DFT results

## Mo3PtB4 in Pmmm
PBEsol results
average volume per atom: 10.3 Å^3/atom

## CuLaOSe in #129
PET-OMat-S (machine-learned potential) results
average volume per atom: 18.2 Å^3/atom
measured: volume 18.19 Å³/atom (diffraction)

## Ga3CuPd4Ce2 in #115
r2SCAN results
remark: doubtful
average volume per atom: 18.9 Å^3/atom

## AgCuMgI4 in #40
HSE06 results
average volume per atom: 36.5 Å^3/atom

## SnP in P-3m1
LDA results
average volume per atom: 23.5 Å^3/atom

## Al4Co5Fe in #123, at p = 5 GPa
MACE-MPA-0 (machine-learned potential) results
average volume per atom: 11.3 Å^3/atom

## Ni5CoSi3 in #38
r²SCAN+rVV10 results
average volume per atom: 10.5 Å^3/atom

## AgScSrSSe2 in #63
r2SCAN results
average volume per atom: 23.1 Å^3/atom

## Sn3NbSe8 in #156
r²SCAN+rVV10 results
average volume per atom: 25.5 Å^3/atom

## tetragonal Nb5Ge3, at p = 5 GPa
PBEsol results
average volume per atom: 16.1 Å^3/atom

## GaCoOsZr in #216
optPBE-vdW results
average volume per atom: 15.2 Å^3/atom

## Ni2CoV2Si4 in #156
vdW-DF-cx results
average volume per atom: 13.3 Å^3/atom

## α-O in C2/m, started as C2/m
HSE06+D3 results
average volume per atom: 18.9 Å^3/atom

## Y3C2 in #166, at p = 5 GPa
PBEsol results
average volume per atom: 19.1 Å^3/atom

## Hg3CdS3Te in #160
PBEsol results
average volume per atom: 27.5 Å^3/atom

## MgGeO2 in Cm
r²SCAN+rVV10 results
average volume per atom: 13.1 Å^3/atom

## IrSbP in #14, -0.8% biaxial strain parallel to (001)
SevenNet-0 (machine-learned potential) results
average volume per atom: 19.1 Å^3/atom

## TiS2 in #194
vdW-DF2 results
average volume per atom: 21.4 Å^3/atom
measured: TiS2 (C2/m): volume 39.12 Å³/atom (diffraction)

## Ba2SrUO6 in Fm-3m
HSE06 results
average volume per atom: 17.6 Å^3/atom

## Zn4STe3 in #160
PBEsol results
average volume per atom: 25.7 Å^3/atom

## Al3Cu3Pt in #160
PBEsol results
average volume per atom: 13.7 Å^3/atom

## ULu6O12 in #148
MACE-MPA-0 (machine-learned potential) results
average volume per atom: 13.4 Å^3/atom

## TiTaRu2Si4 in P4mm
PET-OMat-S (machine-learned potential) results
average volume per atom: 14.9 Å^3/atom

## Ta2W4Mo in R-3m
PET-OMat-S (machine-learned potential) results
average volume per atom: 16.6 Å^3/atom